DFT results

Experiment gives K4Fe3F12 (R-3m) a volume of 14.18 Å³/atom (296 K, diffraction).
Q: What does r2SCAN+U give for monoclinic K4Fe3F12 [C2/m]?
A: The volume is 14.0 Å³/atom.

Task: estimate the r2SCAN+rVV10 result for BaP3 [P21/c].
Answer: volume 25.0 Å³/atom

Q: What does r2SCAN+rVV10 give for SrI2·H2O [Pnma]?
A: The volume is 22.4 Å³/atom.

Q: What does r2SCAN give for cubic SrSnF6 [Fm-3m]?
A: The volume is 21.0 Å³/atom.

Task: estimate the r2SCAN result for hexagonal TlScS2 [P63/mmc].
Answer: volume 23.2 Å³/atom

Q: What does r2SCAN give for rhombohedral PrZnPO?
A: The volume is 18.1 Å³/atom.

In the lab, Ca2NH (Fd-3m) shows a volume of 16.28 Å³/atom (293 K, diffraction).
Task: estimate the r2SCAN result for cubic Ca2NH [Fd-3m].
Answer: volume 15.9 Å³/atom

Task: estimate the r2SCAN result for Zr2TlC MAX phase.
Answer: volume 18.6 Å³/atom

Q: What does r2SCAN+U give for monoclinic NiMnO2F2 [P2/c]?
A: The volume is 10.1 Å³/atom.

Q: What does r2SCAN give for elpasolite Cs2NaScF6 [Fm-3m]?
A: The volume is 17.2 Å³/atom.

Task: estimate the r2SCAN result for monoclinic LiVO3 [C2/c].
Answer: volume 11.6 Å³/atom

Q: What does r2SCAN+U give for orthorhombic NiMoO4 [Cmcm]?
A: The volume is 12.7 Å³/atom.

Task: estimate the r2SCAN result for triclinic AgOF [P-1].
Answer: volume 15.0 Å³/atom

Q: What does r2SCAN give for monoclinic Al2Si2O7 [C2/c]?
A: The volume is 10.5 Å³/atom.

As measured, Li8SiO6 (P63cm) has a volume of 9.03 Å³/atom (diffraction).
Q: What does r2SCAN give for Li8SiO6 [P63cm]?
A: The volume is 8.9 Å³/atom.

Q: What does r2SCAN give for monoclinic Ba3SrIr2O9 [C2/c]?
A: The volume is 15.4 Å³/atom.

Task: estimate the r2SCAN+rVV10 result for InGeSe3 [P-31m].
Answer: volume 25.6 Å³/atom

Task: estimate the r2SCAN+rVV10 result for monoclinic Ba2ZnAsN [P21/m].
Answer: volume 25.7 Å³/atom

Task: estimate the r2SCAN result for BaPO3F [P21/c].
Answer: volume 15.0 Å³/atom

Experimentally, Na3OsO4(OH)2 (P21/m) has a volume of 11.71 Å³/atom (293 K, diffraction).
Q: What does r2SCAN give for Na3OsO4(OH)2 [P21/m]?
A: The volume is 11.4 Å³/atom.

Experiment gives Na(C2H5O2N)(NO3) (Cc) a volume of 10.01 Å³/atom (293 K, diffraction).
Task: estimate the r2SCAN result for Na(C2H5O2N)(NO3) [Cc].
Answer: volume 9.8 Å³/atom

Task: estimate the r2SCAN result for tetragonal BaMgAsF [P4/nmm].
Answer: volume 23.2 Å³/atom

Experiment gives Mg3Cr2Si3O12 (Ia-3d) a volume of 9.86 Å³/atom (diffraction).
Q: What does r2SCAN+U give for Mg3Cr2Si3O12 [Ia-3d]?
A: The volume is 9.8 Å³/atom.

Experiment gives PbSe (Fm-3m) a volume of 28.67 Å³/atom (298 K, diffraction).
Task: estimate the r2SCAN+rVV10 result for B2 PbSe.
Answer: volume 26.1 Å³/atom